DFT results

L10 TiGa, +2.4% biaxial strain parallel to (001) | GGA-PBEsol | lattice parameter along the a axis 2.846 angstrom | lattice constant c 3.813 angstrom | theoretical density 6.320 g cm⁻³ | mean distance to the closest neighbouring atom 2.772 angstrom | shortest Ga–X distance (X in the first shell) 2.772 angstrom | distance from Ga to its farthest first-shell neighbor 2.846 angstrom
Ga3AlN3P [P3m1, trigonal], +1.5% biaxial strain parallel to (0001) | GGA-PBE | lattice parameter along the a axis 3.412 angstrom | lattice constant c 11.09 angstrom | theoretical density 4.592 g cm⁻³ | mean distance to the closest neighbouring atom 1.999 angstrom | shortest N–X distance (X in the first shell) 1.897 angstrom | distance from N to its farthest first-shell neighbor 2.059 angstrom
ZrNiGe2 [Pmn2_1, orthorhombic], +0.5% biaxial strain parallel to (001) | GGA-PBE | lattice parameter along the a axis 3.968 angstrom | lattice parameter b 6.124 angstrom | lattice constant c 5.485 angstrom | theoretical density 7.355 g cm⁻³ | mean distance to the closest neighbouring atom 2.510 angstrom | shortest Ni–X distance (X in the first shell) 2.439 angstrom
NbWAl10 [P312, trigonal], +2% biaxial strain parallel to (0001) | r²SCAN | lattice parameter along the a axis 5.004 angstrom | lattice constant c 8.834 angstrom | theoretical density 4.737 g cm⁻³ | mean distance to the closest neighbouring atom 2.752 angstrom | shortest W–X distance (X in the first shell) 2.737 angstrom | distance from W to its farthest first-shell neighbor 2.889 angstrom
Sn4P3 [R-3m, rhombohedral], uniaxial [11-20] strain of -0.75% | GGA-PBE | lattice parameter along the a axis 4.013 angstrom | lattice constant c 36.07 angstrom | theoretical density 5.652 g cm⁻³ | mean distance to the closest neighbouring atom 2.731 angstrom | shortest Sn–X distance (X in the first shell) 2.684 angstrom | distance from Sn to its farthest first-shell neighbor 2.978 angstrom [experimental value: unstrained Sn4P3 (As3Sn4 type, R-3m): density 5.87 g/cm³ (X-ray diffraction); unstrained Sn4P3 (Bi3Se4 type, R-3m): a = 3.967 Å (XRD)]
SiO2 [Cc, monoclinic], uniaxial [010] strain of +3% | GGA-PBE | lattice parameter along the a axis 5.082 angstrom | lattice parameter b 9.063 angstrom | lattice constant c 8.468 angstrom | theoretical density 2.047 g cm⁻³ | mean distance to the closest neighbouring atom 1.622 angstrom | shortest O–X distance (X in the first shell) 1.621 angstrom [experimental value: SiO2 (Cc): a = 18.54, b = 4.99, c = 23.83 Å (X-ray diffraction, on the paper's own axes); unstrained SiO2 (tridymite (monoclinic), Cc): density 2.27 g/cm³]
LiRhO2 [Fd-3m, cubic] | GGA-PBE | lattice parameter along the a axis 8.567 angstrom | theoretical density 5.994 g cm⁻³ | mean distance to the closest neighbouring atom 2.110 angstrom
ScNbO4 [Cmmm, orthorhombic], +1.2% biaxial strain parallel to (010) | GGA-PBE | lattice parameter along the a axis 6.774 angstrom | lattice parameter b 6.867 angstrom | lattice constant c 3.166 angstrom | theoretical density 4.552 g cm⁻³ | mean distance to the closest neighbouring atom 2.020 angstrom | shortest Nb–X distance (X in the first shell) 1.978 angstrom
TiSi2O6 [C2, monoclinic], +1.5% biaxial strain parallel to (001) | GGA-PBE | lattice parameter along the a axis 9.622 angstrom | lattice parameter b 5.135 angstrom | lattice constant c 5.740 angstrom | theoretical density 2.343 g cm⁻³ | mean distance to the closest neighbouring atom 1.654 angstrom | shortest O–X distance (X in the first shell) 1.631 angstrom
HfZrO4 [Pc, monoclinic] | r²SCAN | lattice parameter along the a axis 5.134 angstrom | lattice parameter b 5.204 angstrom | lattice constant c 5.312 angstrom | theoretical density 7.916 g cm⁻³ | mean distance to the closest neighbouring atom 2.081 angstrom | β (conventional cell) 99.42 °
Sc3B4N7 [Cm, monoclinic], at 2 GPa | r²SCAN+rVV10 | lattice parameter along the a axis 7.622 angstrom | lattice parameter b 6.235 angstrom | lattice constant c 7.636 angstrom | theoretical density 2.915 g cm⁻³ | mean distance to the closest neighbouring atom 1.552 angstrom | average distance from the Sc site to its 3 nearest neighbors 1.988 angstrom
LuHf2TaO8 [I-4] | r²SCAN | lattice parameter along the a axis 5.103 angstrom | lattice constant c 10.45 angstrom | theoretical density 10.27 g cm⁻³ | mean distance to the closest neighbouring atom 1.996 angstrom
TiPtSi2 [P2_1/m, monoclinic], +1.5% biaxial strain parallel to (001) | GGA-PBEsol | lattice parameter along the a axis 5.632 angstrom | lattice parameter b 3.755 angstrom | lattice constant c 5.872 angstrom | theoretical density 8.002 g cm⁻³ | mean distance to the closest neighbouring atom 2.472 angstrom | shortest Ti–X distance (X in the first shell) 2.538 angstrom
Ni2In3 [P-3m1, trigonal] | GGA-PBE | lattice parameter along the a axis 4.432 angstrom | lattice constant c 5.369 angstrom | theoretical density 8.398 g cm⁻³ | mean distance to the closest neighbouring atom 2.659 angstrom | shortest Ni–X distance (X in the first shell) 2.657 angstrom | distance from Ni to its farthest first-shell neighbor 2.972 angstrom [experimental value: a = 4.39 Å (experimental value quoted from a crystallographic compilation)]
CuAu-ordered InGaP2 [P-4m2], -0.75% uniaxial strain along [110] | GGA-PBEsol | lattice parameter along the a axis 3.979 angstrom | lattice constant c 5.705 angstrom | theoretical density 4.533 g cm⁻³ | mean distance to the closest neighbouring atom 2.414 angstrom | shortest In–X distance (X in the first shell) 2.520 angstrom | distance from In to its farthest first-shell neighbor 2.520 angstrom
Sc2AlIn3N6 [P1], -0.75% biaxial strain in the (010) plane | GGA-PBE | lattice parameter along the a axis 5.974 angstrom | lattice parameter b 6.046 angstrom | lattice constant c 6.478 angstrom | theoretical density 5.228 g cm⁻³ | mean distance to the closest neighbouring atom 2.032 angstrom | shortest In–X distance (X in the first shell) 2.137 angstrom